Computed values

[LDA] W2S3Se, sheet (remark: doubtful): E_vac − E_CBM = 3.76 eV
[MACE-MPA-0 (machine-learned potential)] ordered Mg0.75Cd0.125Zn0.125O in Cmmm: V/N = 10.3 Å3/atom
[PBEsol] Br1 Sb1 Sn2 in P-6m2, same cell size and shape as Sn2SbCl: DOS within ~0.2 eV of EF = 0.117 states/eV per atom, ν (Hill average) = 0.377, longitudinal wave speed cL in a polycrystal = 3.284 km/s, transverse elastic wave velocity in the polycrystal = 1.458 km/s, ΘD (elastic) = 158.7 K
[WC] ordered MgSn0.5Ge0.5O3 in R3 (remark: doubtful: it includes the strain energy of another functional's geometry): E_form = -2.17 eV atom⁻¹
[PBEsol] ordered Ba0.5Sr0.5ZrO3 in P4/mmm: computed band gap = 3.23 eV
[PBEsol] WN in P63/mmc, -1.5% biaxial strain in the (0001) plane: V/N = 9.8 Å3/atom; vs observed: unstrained WN (P-6m2): volume 10.23 Å³/atom (diffraction)
[PBE] α-quartz silicon dioxide: E_form = -2.69 eV atom⁻¹; vs observed: formation enthalpy -910.94 kJ/mol, or -3.1471 eV/atom (alpha quartz)
[RPBE] Rb2KVF6 in Fm-3m: DOS within ~0.2 eV of EF = 0.758 states/eV per atom, spin polarization near the Fermi level = 100 %, maximum atom-resolved spin moment = 1.862 μ_B
[PBEsol] Cd1 Ga4 O8 Sn1 in F-43m: conduction-band effective mass = 0.65 m_e
[MACE-MPA-0 (machine-learned potential)] Al3 La1 O6 in R3, same cell size and shape as InAl3O6: modulus of rigidity (Hill average) = 117.5 GPa, isotropic Young's modulus in the Voigt–Reuss–Hill (VRH) scheme = 302.7 GPa, elastic stiffness coefficient c11 = 453.7 GPa, elastic stiffness coefficient c12 = 168.1 GPa, elastic stiffness coefficient c13 = 126.2 GPa, elastic stiffness coefficient c33 = 401.4 GPa
[GW (G0W0@PBEsol)] Ge1 N2 O1 Si1 in P2_1, -0.75% (100) biaxial strain: computed band gap = 5.79 eV
[PBEsol] Cd2 Mg2 Ni1 Zn1 in F222: E_form = -0.12 eV atom⁻¹
[PBE] ordered In0.6Al0.4Sb in R3m, at 1.5 gigapascals: unit-cell parameter a = 4.523 angstrom, lattice parameter c = 55.44 angstrom, density ρ = 5.109 g/cc, mean distance to the closest neighbouring atom = 2.734 angstrom, mean distance d_avg of the 4 nearest atoms from the In site = 2.810 angstrom
[WC] Cs2CdHgCl6 in Fm-3m: E_form = -1.38 eV atom⁻¹
[LDA] InVTe4 in P-6m2, spins ferromagnetic: magnetic moment = 0.00 μB per atom
[PBEsol] Cd6 Se5 Te1 in R3: direction-averaged hole mass mh (harmonic mean) = 0.163 m_e
[LDA] CdCu3S4 in P4mm: DOS within ~0.2 eV of EF = 0.351 states/eV per atom
[LDA+U] Cr1 O6 Sn1 Sr2 in Fm-3m (remark: doubtful: the smearing may have much effect on the result): spin polarization near the Fermi level = 79.04 %
[RPBE+D3] As2S3 (diarsenic trisulfide), nanosheet, same cell size and shape as As2Se3: E_vac − E_CBM = 4.83 eV
[EAM (force field)] λ-WFe2: V/N = 12.8 Å3/atom
[RPBE] Li4SrSe2I2 in P4/mmm, +1% uniaxial strain along [110]: computed direct band gap = 2.470 eV
[PBE] Co1 Ni3 Sn4 in P2/m: DOS within ~0.2 eV of EF = 0.619 states/eV per atom
[CHGNet 0.3.0 (machine-learned potential)] Ba1 Fe2 O6 Zr1 in R3: bulk elastic modulus = 110 GPa
[PBEsol] Ba1 Bi1 Sr1 in Imm2: unit-cell parameter a = 5.125 angstrom, b = 5.173 angstrom, lattice parameter c = 18.40 angstrom, density ρ = 5.907 g/cc, mean distance to the closest neighbouring atom = 3.478 angstrom